Computed values

Within GGA-PBEsol, calcium lutetium oxide (CaLu2O4) (space group Pnma) is found to have a bulk modulus of 120 GPa. Within r²SCAN, the (201) facet of scandium sulfide (Sc3S4) (space group C2/m) is found to have an electron work function of 4.01 eV. Within r²SCAN, the Lu-Mn-Ru compound LuMnRu (space group Imma) is found to have an atomic volume of 17.2 A^3/atom. Within r²SCAN, wolframite-type magnesium tungstate is found to have a r2SCAN electronic dielectric constant of 4.06. Within GGA-PBEsol, the Mn-Ga compound MnGa2 (space group P4/mmm) is found to have a bulk modulus of 115 GPa. Within GGA-PBEsol, the Ba-Ca compound Ba6Ca7 (space group C2/m) is found to have an atomic volume of 48.2 A^3/atom. C6H5O4N2F (space group P21/c) was studied in r2SCAN+rVV10, where its atomic volume equals 9.3 A^3/atom. Experiment gives it a volume of 10.10 Å³/atom (298 K, diffraction). The (112) surface of La3Au4In7 (space group C2/m) was studied in RPBE, where its E_ad of N using RPBE equals -0.20 eV, its E_ad of O using RPBE equals -1.05 eV and its ΔE_N* − ΔE_O* (RPBE) equals 0.85 eV. Within r²SCAN, KGd(CO3)2 (space group Pmc21) is found to have a D_calc of 4.16 g/cm³, an E_compound − E_competing phases of 25 meV atom⁻¹ and a cohesive energy per atom of 5.98 eV atom⁻¹. Within r2SCAN+rVV10, the Rb3GeSe3(210) surface (space group C2/c) is found to have a surface energy γ of 0.41 J/m^2. Li3PaSe4 (space group P2/c) was studied in r²SCAN, where its formation energy from the elements equals -1.53 eV atom⁻¹. In3AsO7 (space group C2221) was studied in DD-r2SCANH with spin-orbit coupling, where its computed band gap equals 3.46 eV. Within r2SCAN, against HSE06's band edges, a Zn dopant on an Al site in ordered In0.5Al0.5N (space group Pna21) is found to have an acceptor ionisation energy (E_A − E_V) of 1.12 eV and a depth of the defect's deepest level from the nearer band edge of 1.12 eV. lanthanum molybdenum oxide (LaMoO5) (space group P21/c) was studied in r²SCAN, where its atomic volume equals 16.4 A^3/atom. Within GGA-PBEsol, titanium vanadium carbide (Ti3VC4) (space group Cmmm) is found to have a D_calc of 5.26 g/cm³, an E_compound − E_competing phases of 12 meV atom⁻¹ and a DOS(E_F) of 0.31 per eV per atom. silver tantalum nitride (AgTaN2) (space group I-42d) was studied in r²SCAN, where its low-frequency dielectric constant equals 13.1. The (100) facet of barium lanthanum oxide (Ba2La2O5) (space group Pbam) was studied in r²SCAN, where its r2SCAN molecular adsorption energy of H2 equals -0.13 eV. zinc nickel manganese oxide (Zn3Ni2Mn4O12) (space group C2/c) (ion: Cu, by: interstitial, directions: 1) was studied in a learned potential (on structures that it relaxed and DFT didn't), where its MLFF-predicted migration energy E_m of Cu_i along the easiest route equals 0.366 eV. The (10-10) surface of Ba3InRu2O9 (space group P63/mmc) was studied in r²SCAN, where its ionization energy equals 4.13 eV. Ba3La4O9 (space group R3) was studied in HSE06 with spin-orbit coupling where it matters, over all directions, where its conduction-band effective mass equals 0.59 m_0. Within r²SCAN, Sc4PS2 (space group Cmcm) is found to have a D_calc of 3.49 g/cm³, an E_compound − E_competing phases of 43 meV atom⁻¹, a cohesive energy per atom of 5.32 eV atom⁻¹ and a DOS(E_F) of 0.62 per eV per atom. Within HSE, AgCuZnSiTe4 (space group I-4) is found to have a computed min. direct gap of 1.60 eV and a computed band gap including spin-orbit coupling of 1.39 eV. Within r2SCAN (on a learned potential's structures, which DFT didn't relax again where its forces were small, with any size correction from that potential's own relaxations), La4Ti3O12 (space group R-3) is found to have an E_m (Cu_i, lowest-barrier path) of 1.41 eV. silver magnesium fluoride (AgMgF3) (space group Pnma) was studied in HSE, where its computed band gap equals 4.26 eV. The (11-1) facet of ruarsite (RuAsS) was studied in r²SCAN (remark: may be polar), where its surface energy γ equals 1.42 J/m^2. Within r²SCAN, Y2MgSe4 spinel (remark: no self-trapped carrier was found) is found to have an E_ST (hole) of 0.00 eV. Mn at an interstitial site in ordered ZnSe0.75S0.25 (space group R3m) was studied in r2SCAN, against HSE06's band edges, where its donor ionization energy ΔE_D from the conduction band edge equals 0.27 eV and its depth of the defect's deepest level from the nearer band edge equals 0.87 eV. the La-Pt compound LaPt8 (space group I4/mmm) was studied in r²SCAN, where its D_calc equals 18.64 g/cm³, its E_compound − E_competing phases equals 249 meV atom⁻¹, its cohesive energy per atom equals 5.79 eV atom⁻¹ and its DOS(E_F) equals 1.04 per eV per atom. Within RPBE, half-Heusler TiPtGe (space group F-43m) (remark: +2.32 eV on another face) is found to have an E_ad of C using RPBE of 1.75 eV. Within r2SCAN+rVV10, InSiSe3 (space group P-31m) is found to have an E_b (hydrogenic donor) of 14.7 meV, an orbit radius of a donor electron in the hydrogenic model of 40.0 Å and a static relative permittivity ε_r screening a point charge of 12.4. the Ti-Tc-Al compound Ti2TcAl (space group Fm-3m) was studied in r²SCAN, where its weighted surface energy of the Wulff shape equals 2.21 J/m^2, its equilibrium crystal shape (ECS) flatness equals 1, its elongation of the equilibrium crystal shape equals 1, its ECS sphericity equals 0.96 and its formation energy E_f of 5 nm NPs equals -0.256 eV atom⁻¹. Within r2SCAN+rVV10, the (110) surface of BaGe2P2 (space group P42mc) (remark: may be polar) is found to have a surface energy γ of 0.90 J/m^2.